* monoclinic Zn2HgCd4S7 [Cm]: r2SCAN a 13.49 Å, b lattice parameter 4.040 Å, length of lattice vector c 12.20 Å
* tetragonal Ir2YSi2 [P4/nmm]: r2SCAN a 4.111 Å, length of lattice vector c 9.830 Å [observed: a = 4.072, c = 9.72 Å (293 K, diffraction)]